DFT results

Compound & Space group & Method & Result & measured \\
\hline
CoF3 & P42/mnm & r2SCANh & computed least direct gap 2.96 eV; density 4.05 g/cm³ & CoF3 (R-3c): density 3.89 g/cm³ (293 K) \\
CuMnF$_{4}$ & P2$_{1}$/c & hybrid DFT (HSE06) & computed least direct gap 3.20 eV; density 4.29 g/cm³ & - \\
CaGa$_{3}$N$_{3}$ & P3m1 & hybrid DFT (HSE06) & computed least direct gap 2.55 eV & - \\
AgScSe$_{2}$ & P6$_{3}$mc & hybrid DFT (HSE06) & computed least direct gap 2.43 eV & - \\
Ca$_{2}$ZrBr$_{6}$ & P2$_{1}$/m & hybrid DFT (HSE06) & computed least direct gap 0.40 eV & - \\
vacancy-ordered double perovskite cesium hexachlorostannate(IV) & - & hybrid DFT (HSE06) & computed least direct gap 3.94 eV & optical gap 4.4 eV (cubic vacancy-ordered perovskite, powder, optical absorption) \\
Y$_{3}$Si$_{2}$O$_{8}$Cl & Pnma & hybrid DFT (HSE06) & computed least direct gap 6.47 eV & - \\
LiRhF$_{6}$ & R$\bar{3}$ & hybrid DFT (HSE06) & computed least direct gap 2.02 eV & - \\
Tl$_{2}$CaSnTe$_{4}$ & I$\bar{4}$2m & r2SCAN+rVV10 & computed least direct gap 0.82 eV & - \\
Rb2ThF6 & P-62m, #189 & r2SCAN+rVV10 & computed least direct gap 7.21 eV & - \\
potassium selenide (K$_{2}$Se) & P4$_{2}$/mnm & hybrid DFT (HSE06) & computed least direct gap 2.30 eV & - \\
Ba$_{2}$YPaO$_{6}$ & Fm$\bar{3}$m & DFT (r2SCAN) & computed least direct gap 3.92 eV & - \\
SrSnF$_{4}$ & P4/nmm & hybrid DFT (HSE06) & computed least direct gap 4.54 eV & - \\
NeLiBr & P63mc & hybrid DFT (HSE06) & computed least direct gap 6.01 eV & - \\
CaMg4O5 & C2/m & hybrid DFT (HSE06) & computed least direct gap 6.09 eV; density 3.53 g/cm³; energy above competing phases 72 meV/atom & - \\
potassium tetrathiovanadate(V) (K$_{3}$VS$_{4}$) & I$\bar{4}$3m & hybrid DFT (HSE06) & computed least direct gap 2.46 eV & - \\